DFT results

| Crystal | Space group | System | Functional | E_vac − E_VBM (slab's XC functional) [eV] | Electron affinity calculated with the slab's functional [eV] | observed |
|---|---|---|---|---|---|---|
| sodium radium strontium arsenide (Na2RaSrAs2) | P4/nmm | (0 0 1) face | r2SCAN+rVV10 | 1.77 | 1.04 | - |
| GaAlPSe | R3m | (0001) surface | r2SCAN+rVV10 | 4.74 | 3.23 | - |
| zinc-blende GaP | F-43m | (110) surface | r2SCAN+rVV10 | 5.52 | 3.74 | ionisation energy 5.98 eV (single crystal, (110) face, 1x1 surface), electron affinity 3.74 eV ((110) face, photoemission ionisation energy less the band gap) |
| (01-12) delafossite CuAlO2 surface | R-3m | - | r2SCAN+rVV10 | 5.05 | 2.80 | - |
| (10-10) wurtzite GaN surface | P63mc | - | r²SCAN | 5.97 | 3.61 | electron affinity 4.06 eV ((10-10) face, scanning tunnelling spectroscopy in vacuum); GaN (P63mc): ionisation energy 7.5 eV (p-type; sum of electron affinity and band gap) |
| (0001) Ca3O2(OH)2 surface | R-3m | - | r2SCAN+rVV10 | 4.38 | -0.45 | - |
| (10-14) InGa(BO3)2 surface | R-3 | against: GaAs | r2SCAN+rVV10 | 8.11 | 3.81 | - |
| (0001) ThZnPN surface | R-3m | atoms: as cut | r2SCAN+rVV10 | 4.16 | 2.83 | - |
| CdCl2 | C2/m | (20-1) surface, against: Si | r2SCAN+rVV10 | 8.19 | 4.54 | - |
| thallium chloride (TlCl3) | Pnnm | (0 1 1) face | r2SCAN+rVV10 | 8.23 | 6.52 | - |
| NaOH | Cmc21 | (010) surface | r2SCAN+rVV10 | 4.18 | -0.10 | - |
| (1 0 0) SnGeS2 surface | P21/m | - | r2SCAN+rVV10 | 4.36 | 3.49 | - |
| (11-20) Th2COSe surface | P3m1 | - | r2SCAN+rVV10 | 3.49 | 2.14 | - |
| tetrarooseveltite (BiAsO4) | - | (1 0 1) face | r2SCAN+rVV10 | 6.50 | 2.95 | - |
| CaBiO2Cl | P21/m | (001) surface | r2SCAN+rVV10 | 6.63 | 2.71 | - |
| (1 0 0) monoclinic GaAlO3 surface | - | against: GaAs | r2SCAN+rVV10 | 7.09 | 3.08 | - |